{"compound": "cubic perovskite ZrPbO3", "method": "GGA-PBEsol", "calculated minimum direct band gap [eV]": 2.306}
{"compound": "Ag3BiS3", "space_group": "R3c", "method": "MS2", "calculated minimum direct band gap [eV]": 1.471}
{"compound": "Be3CaO4", "space_group": "P-62c", "method": "revPBE", "calculated minimum direct band gap [eV]": 3.997}
{"compound": "HfPbO3", "space_group": "P4mm", "expt.": "HfPbO3 (perovskite, Pbam): band gap = 3.4 eV (optical measurement)", "method": "GGA-PBE", "calculated minimum direct band gap [eV]": 2.663}
{"compound": "ordered Sc0.5In0.5N", "space_group": "R-3m", "method": "GGA-PBEsol", "calculated minimum direct band gap [eV]": 2.593}
{"compound": "SnHfCs4Cl12", "space_group": "R-3m", "system": "(10-10) biaxial strain, ε = -3%", "method": "HSE06@PBE", "calculated minimum direct band gap [eV]": 4.245}
{"compound": "ordered Ba0.5Sr0.5HfO3", "space_group": "P4/mmm", "system": "uniaxially strained by -1% along [110]", "method": "GGA-PBE", "calculated minimum direct band gap [eV]": 3.888}
{"compound": "As", "system": "2D sheet", "method": "rev-vdW-DF2", "calculated minimum direct band gap [eV]": 1.904}
{"compound": "ordered Na0.5Li0.5VO2", "space_group": "P-3m1", "method": "GGA-PBE", "calculated minimum direct band gap [eV]": 1.202}
{"compound": "NbVO5", "space_group": "Cm", "system": "-1.2% biaxial strain in the (001) plane", "method": "HSE06+D3(BJ)-ATM", "calculated minimum direct band gap [eV]": 3.665}
{"compound": "ordered Ge0.25Sn0.75O2", "space_group": "Cmmm", "method": "rev-vdW-DF2", "calculated minimum direct band gap [eV]": 0.350}
{"compound": "ordered Hf0.25Zr0.75S2", "space_group": "P-43m", "method": "GGA-PBEsol", "calculated minimum direct band gap [eV]": 0.856}